Computed values

When the complex of one Sn impurity and an adjacent vacancy (CN = 4 vacant site) in polar-phase HfO2 with Δμ(O) = −3.9 eV is calculated with VASP (HSE06 single points, Freysoldt), the thermal ionization energy of the first trapped electron is 2.94 eV, the E_opt of the first trapped electron is 4.56 eV and the U parameter of the defect centre is -0.443 eV.
We ran our DFT code (PBEsol) on SiO2: α-quartz with 2 H added, structure f2bf0c and found that its relative energy (starting structure = 0) is -0.89 eV.
We ran GGA-PBEsol on the dysprosium nickel silicide Dy6Ni16Si7 (Fm-3m, no. 225) (compare: mixture) (remark: 4f levels left out) and found that its PBEsol equilibrium volume is 13.49 Å³ per atom and its PBEsol formation energy is -0.737 eV per atom.
When WS2 with Ta impurities at 10^18.5 cm⁻³, grown at 650 °C under conditions corresponding to 0.3 on a scale from anion-poor (0) to anion-rich (1) is calculated with VASP (PBEsol), the log10 of the hole concentration in cm⁻³ is 17.94, the acceptor level measured from the valence-band edge is 0.110 eV, the log₁₀(solubility/cm⁻³) is 20.71 and the supersaturation Δμ is -0.968 eV.
We ran PET-MAD, on a structure that it relaxed and DFT didn't on the Pd8In2Po (001) surface (P4/mmm, no. 123) and found that its E_ads(C) (MLIP relaxation and energy) is 1.80 eV, its E_ads(CO) from MLIP relaxation is -1.57 eV and its adsorption energy difference E_ads(C) − E_ads(CO) from MLIP relaxations is 3.37 eV.
We ran r²SCAN on Ac8(AsO3)7(AsO4) (Pm, no. 6) and found that its cell volume per atom is 15.2 Å³ per atom.
We ran GGA-PBE on the Cs-Ba-Pt-Au compound Cs2Ba8Pt3Au7 (Amm2, no. 38) and found that its ΔEf is -0.67 eV per atom.
When Pt/Pd(111) at +1% strain is calculated with VASP (RPBE), the centre of gravity of the d band is -1.83 eV, the minimum energy change for swapping with a second-layer atom is -0.03 eV and the oxygen reduction reaction (ORR) overpotential is 0.635 V.
We ran our DFT code (r2SCAN) on GaAs with Zn impurities at 10^19.91 cm⁻³, grown at 900 °C under conditions corresponding to 0.6 on a scale from anion-poor (0) to anion-rich (1) and found that its log10 of the hole concentration in cm⁻³ is 19.91, its acceptor level measured from the valence-band edge is 0.0222 eV, its log10 of the compensating charge density in cm⁻³ is 14.88 and its supersaturation Δμ is -0.478 eV.
When a (001) slab of actinium ruthenium silicide AcRu2Si2 (I4/mmm, no. 139) is calculated with GGA-PBE, the surface energy γ is 1.20 J m-2.
When Si(SO4)2 (R-3c, no. 167) is calculated with r2SCAN+D4, the theoretical density is 2.95 g/cm^3 and the formation energy with respect to competing phases is -34 meV/atom.
When the rubidium magnesium hydride Rb3MgH5 (Immm, no. 71) is calculated with r²SCAN, the cell volume per atom is 19.3 Å³ per atom. In experiments on Rb3MgH5 (P4/ncc), the volume is 22.23 Å³/atom (diffraction).
When the calcium iridium carbide Ca3IrC (Immm, no. 71) is calculated with r2SCAN+rVV10, the magnetic moment per atom is 0.00 μB/atom.
We ran the study of a defect (r2SCAN+rVV10, against HSE06's band edges) on the H interstitial (H_i) in calcium bismuth iodide Ca2BiI (P63/mmc, no. 194) and found that its ΔHf of the defect at EF = E_VBM + Eg/2 in its most favorable growth limit is 0.80 eV and its formation energy of H_i⁺ at the VBM is 1.00 eV.
We ran r²SCAN on the potassium strontium bismuth oxide KSrBi2O6 (Pmc21, no. 26) and found that its theoretical density is 7.07 g/cm^3, its formation energy with respect to competing phases is -2 meV/atom, its cohesive energy (E_coh) is 4.08 eV per atom and its total density of states (TDOS) at EF is 0.09 per eV per atom.
We ran r²SCAN on the sodium lithium molybdenum oxide NaLiMoO4 (P4122, no. 91) and found that its STH binding energy is 0.85 eV and its STH level depth is 2.31 eV.
When the praseodymium osmium boride PrOs4B4 (P42/n, no. 86) is calculated with r²SCAN, the ΔEf is -0.42 eV per atom.
We ran r2SCAN+rVV10 on the lithium zirconium telluride LiZr2Te3 (P63/mmc, no. 194) and found that its theoretical density is 6.53 g/cm^3, its cohesive energy (E_coh) is 4.61 eV per atom and its total density of states (TDOS) at EF is 0.541 per eV per atom.
We ran VASP (PBEsol with hybrid band edges) on AlSb with Be impurities at 10^19.5 cm⁻³, grown at 900 °C under conditions corresponding to 1 on a scale from anion-poor (0) to anion-rich (1) (remark: in holes, at the solubility limit) and found that its log10 of the doping limit in cm⁻³ is 19.59.
When Na3AsS4 (R3c, no. 161) is calculated with r²SCAN, the theoretical density is 2.57 g/cm^3, the formation energy with respect to competing phases is -29 meV/atom and the cohesive energy (E_coh) is 3.16 eV per atom.
We ran r2SCAN+D4 on W2O5Cl2 (C2/m, no. 12) and found that its calculated minimum vertical gap between the valence and conduction bands is 2.11 eV.
We ran r2SCAN+rVV10 on defect chalcopyrite CdAl2S4 (I-4, no. 82) and found that its magnetic moment per atom is 0.00 μB/atom.
When La2CuSi2 (Cmcm) is calculated with r²SCAN, the cell volume per atom is 23.2 Å³ per atom.
When PCl5 (P4/n) is calculated with HSE06+D3, the cell volume per atom is 25.8 Å³ per atom.
When the barium dysprosium oxide Ba3Dy4O9 (R32, no. 155) is calculated with r²SCAN (remark: 4f moments left out), the magnetic moment per atom is 0.00 μB/atom.
When a (110) slab of Zr-Pd-Au compound ZrPdAu (I4mm, no. 107) is calculated with RPBE, the dissociative adsorption barrier of gas-phase H2 (RPBE) is 0.44 eV, the RPBE transition-state energy for H2 dissociation is 0.44 eV and the DFT-RPBE energy of side-by-side H2 dissociation products is -0.15 eV.
We ran HSE on the potassium copper telluride KCuTe (P63/mmc, no. 194) and found that its calculated E_gap is 1.74 eV.
When Ti5Te2S2 (C2/m, no. 12) is calculated with r2SCAN+rVV10, the magnetic moment per atom is 0.00 μB/atom.
When the potassium nickel arsenide KNi2As2 (I4/mmm, no. 139) is calculated with r²SCAN, the cell volume per atom is 20.1 Å³ per atom.
We ran r²SCAN on DyNiOsSi2 (P4/nmm) and found that its theoretical density is 9.86 g/cm^3, its formation energy with respect to competing phases is 30 meV/atom and its total density of states (TDOS) at EF is 0.57 per eV per atom.
We ran r2SCAN-D4 on MOF-74(Zn) with 3 out of 6 Zn atoms replaced by Sr and Cl on the aromatic rings and found that its binding energy Eb of adsorbed PH3 is 78.2 kJ mol⁻¹, its theoretical density is 1.45 g/cm^3 and its limiting pore aperture is 9.1 Å.
When Sc6TeO12 (R-3, no. 148) is calculated with r²SCAN, the cell volume per atom is 11.4 Å³ per atom.